monoclinic ScInN2 in P2/m, In-site Si (Si_In) (site 2 of 3), with 25% silicon by mBJ → calculated maximum bandgap in the neighbourhood of the Fermi energy 1.997 eV, calculated E_LUMO − E_HOMO 0.000 eV
Sb4Se3Te3, two-dimensional crystal by DFT (r2SCAN) → calculated maximum bandgap in the neighbourhood of the Fermi energy 0.426 eV, calculated E_LUMO − E_HOMO 0.426 eV
monoclinic GaB5As6 in Cm, As-site Si (Si_As) (site 5 of 6), sublattice concentration 1/18 by DFT (PBEsol) → calculated maximum bandgap in the neighbourhood of the Fermi energy 0.414 eV, calculated E_LUMO − E_HOMO 0.000 eV
monoclinic Y4Sc2In2SN7 in Cm, closely spaced dopants by DFT (LDA) → calculated maximum bandgap in the neighbourhood of the Fermi energy 0.275 eV, calculated E_LUMO − E_HOMO 0.000 eV
Bi2Sb2SeS3Te2, neutral S antisite on the Sb site (S_Sb) (3-fold site) in a sheet, cell size N_atoms = 20 by DFT (PBE) → calculated maximum bandgap in the neighbourhood of the Fermi energy 0.767 eV, calculated E_LUMO − E_HOMO 0.000 eV
tungsten(IV) sulfide (WS2), two-dimensional crystal by hybrid DFT (HSE06) → calculated maximum bandgap in the neighbourhood of the Fermi energy 2.401 eV, calculated E_LUMO − E_HOMO 2.401 eV
MoWO6 in P4mm, neutral W-on-Mo antisite, 32-atom cell by SCAN → calculated maximum bandgap in the neighbourhood of the Fermi energy 0.509 eV, calculated E_LUMO − E_HOMO 0.509 eV
tetragonal cobalt difluoride (CoF2) in P42/mnm, Co-site Cu (Cu_Co), doped at 1 in 8, biaxially strained by -1.6% in the (001) plane by DFT (r2SCAN) → calculated maximum bandgap in the neighbourhood of the Fermi energy 1.176 eV, calculated E_LUMO − E_HOMO 0.287 eV
monoclinic caesium dihydrogen phosphate (CsH2PO4) in P21/m, neutral missing Cs atom (v_Cs), cell size N_atoms = 32 by MS2 → calculated maximum bandgap in the neighbourhood of the Fermi energy 5.778 eV, calculated E_LUMO − E_HOMO 0.107 eV
tetragonal SiGe3 in P-4m2 by GFN1-xTB (tight binding) → calculated maximum bandgap in the neighbourhood of the Fermi energy 0.203 eV, calculated E_LUMO − E_HOMO 0.203 eV
orthorhombic HfZr3O8 in Pmm2, Zr-site Y (Y_Zr) (site 2 of 2), sublattice concentration 1/12 by DFT (PBE) → calculated maximum bandgap in the neighbourhood of the Fermi energy 4.110 eV, calculated E_LUMO − E_HOMO 0.000 eV
molybdenite (molybdenum(IV) sulfide) in P63/mmc, Mo-site Re (Re_Mo), sublattice concentration 1/8 by DFT (LDA) → calculated maximum bandgap in the neighbourhood of the Fermi energy 0.569 eV, calculated E_LUMO − E_HOMO 0.000 eV
rhombohedral Mg2GeSiO6 in R3, neutral Ge self-interstitial (Ge_i), cell size N_atoms = 40 by RPBE → calculated maximum bandgap in the neighbourhood of the Fermi energy 2.059 eV, calculated E_LUMO − E_HOMO 2.059 eV
orthorhombic MgInAlO4 in Imma, neutral missing O atom (v_O) (next to 2 Al, 1 In and 1 Mg), cell size N_atoms = 28 by HSE06@PBE → calculated maximum bandgap in the neighbourhood of the Fermi energy 2.946 eV, calculated E_LUMO − E_HOMO 2.946 eV
hexagonal CaFCl in P63/mmc, Ca-site La (La_Ca), sublattice concentration 1/8 by HSE06+D3(BJ)-ATM → calculated maximum bandgap in the neighbourhood of the Fermi energy 6.039 eV, calculated E_LUMO − E_HOMO 0.312 eV, total spin magnetic moment of the cell 1 μ_B, maximum local spin moment 0.249 μ_B
trigonal CaMg2Bi2 in P-3m1 by vdW-DF-cx → calculated maximum bandgap in the neighbourhood of the Fermi energy 0.695 eV, calculated E_LUMO − E_HOMO 0.695 eV
trigonal AlGaB2P4 in P3m1, neutral Ga antisite on the B site (Ga_B) (site 2 of 2), cell size N_atoms = 32 by DFT (PBEsol) (remark: doubtful) → calculated maximum bandgap in the neighbourhood of the Fermi energy 0.268 eV, calculated E_LUMO − E_HOMO 0.268 eV
aluminum trichloride (AlCl3), neutral missing Al atom (v_Al) in a sheet, cell size N_atoms = 32 by HSE06@PBE → calculated maximum bandgap in the neighbourhood of the Fermi energy 2.529 eV, calculated E_LUMO − E_HOMO 2.084 eV, total spin magnetic moment of the cell 1 μ_B, maximum local spin moment 0.229 μ_B
rutile GeO2 in P42/mnm, Ti substituting for Ge, 1 in 8 by r2SCAN0 → calculated maximum bandgap in the neighbourhood of the Fermi energy 4.908 eV, calculated E_LUMO − E_HOMO 4.908 eV; vs observed: undoped GeO2 (rutile, P42/mnm): band gap = 4.68 eV (10 K, optical absorption)
rhombohedral Zn2SSe in R3m, neutral missing Se atom (v_Se), cell size N_atoms = 28 by PBE0@PBE → calculated maximum bandgap in the neighbourhood of the Fermi energy 3.642 eV, calculated E_LUMO − E_HOMO 3.642 eV
rhombohedral ScInAl2O6 in R3, neutral missing In atom (v_In), cell size N_atoms = 40 by DFT (PBE) → calculated maximum bandgap in the neighbourhood of the Fermi energy 3.314 eV, calculated E_LUMO − E_HOMO 0.000 eV
SnGe2N4 in Imma, neutral Sn-on-Ge antisite (6-fold site), 28-atom cell by AM05 → calculated maximum bandgap in the neighbourhood of the Fermi energy 0.677 eV, calculated E_LUMO − E_HOMO 0.677 eV
cubic trisodium bismuthide, Bi-site Sb (Sb_Bi), sublattice concentration 1/8 by HSE06+D3(BJ) → calculated maximum bandgap in the neighbourhood of the Fermi energy 0.222 eV, calculated E_LUMO − E_HOMO 0.222 eV; vs observed: Na3Bi (6-layer polytype, P63/mmc): band gap = 0.07 eV (film, 3 layers, 4.5 K, scanning tunnelling spectroscopy)
W4S3Se3Te2 in P3m1 by r2SCAN+rVV10 → calculated maximum bandgap in the neighbourhood of the Fermi energy 0.471 eV, calculated E_LUMO − E_HOMO 0.471 eV